According to DFT (PBEsol), ilmenite-type MnSnO₃ (space group R3̄) (-1.5% biaxial strain parallel to (0001)) has a largest single-site spin moment (m_max) of 3.986 μ_B, an E_strained − E_unstrained of 4.981 meV atom⁻¹ and an average in-plane stress (σ_xx + σ_yy)/2 (tensile > 0) of -4.477 GPa. At the PBE+U level, TiVO₄ (space group Pmn2₁) (shear strain of +6.75% between the [001] and [100] directions) shows a largest single-site spin moment (m_max) of 1.001 μ_B. According to DFT (r2SCAN), BaMn2Al2O6 (space group I-42m) has a largest single-site spin moment (m_max) of 4.490 μ_B. According to DFT (PBE), hexagonal close-packed Tm (+3% biaxial strain parallel to (0001), zero out-of-plane strain) has a largest single-site spin moment (m_max) of 1.207 μ_B. Experiment gives unstrained Tm (hexagonal, P63/mmc) an ordered moment of 7 μB (for Tm, neutron diffraction). According to DFT (PBEsol), FeCo2Ga (space group Cmmm) (+1% biaxial strain in the (001) plane) has a largest single-site spin moment (m_max) of 2.750 μ_B, an E_strained − E_unstrained of 1.466 meV atom⁻¹ and an average in-plane stress (σ_xx + σ_yy)/2 (tensile > 0) of 2.211 GPa. At the LDA+U level, NaVPO₅ (space group C2/c) (ferromagnetic order) shows a largest single-site spin moment (m_max) of 1.008 μ_B. According to DFT (PBEsol), VSe (space group Cmcm) has a largest single-site spin moment (m_max) of 2.078 μ_B. At the DFT (PBE) level, CaNi₄Al₈ (space group I4/mmm) shows a largest single-site spin moment (m_max) of 0.000 μ_B. According to DFT (PBE), Cr₁₃In₆Ga₇ (space group R3̄m) has a largest single-site spin moment (m_max) of 2.470 μ_B. According to WC, spinel CdCr2Se4 (space group Fd-3m) has a largest single-site spin moment (m_max) of 2.901 μ_B. According to DFT-LDA, westerveldite (FeAs) has a largest single-site spin moment (m_max) of 0.914 μ_B. In the lab, FeAs (Pnma) shows an ordered moment of 0.5 μB (MnP type, for Fe, double-helical magnetic order). According to r²SCAN+rVV10, FeCr₂O₄ (space group Fd3̄m) (-1% biaxial strain parallel to (001)) has a largest single-site spin moment (m_max) of 3.208 μ_B. According to DFT (PBEsol), Sr2NiMoO6 (space group Fm-3m) (+4.5% shear strain between [001] and [110]) (remark: doubtful) has a largest single-site spin moment (m_max) of 1.552 μ_B and an E_strained − E_unstrained of 5.898 meV atom⁻¹. Experimentally, unstrained Sr2NiMoO6 (I4/m) has an ordered moment of 1.92 μB (for Ni, 2 K, neutron powder diffraction). According to WC, HfNbTi2O8 (space group Cmm2) (+3% shear strain between [100] and [001]) has a largest single-site spin moment (m_max) of 0.210 μ_B. According to DFT (PBE), SbMnO₃ (space group I4mm) has a largest single-site spin moment (m_max) of 3.571 μ_B. At the DFT (r2SCAN) level, murashkoite (FeP) (+4.5% biaxial strain parallel to (001)) shows a largest single-site spin moment (m_max) of 1.517 μ_B, an E_strained − E_unstrained of 42.17 meV atom⁻¹ and an average in-plane stress (σ_xx + σ_yy)/2 (tensile > 0) of 11.69 GPa. Experiment gives unstrained FeP (Pnma) an ordered moment of 0.4 μB (for Fe, roughly, by neutron diffraction).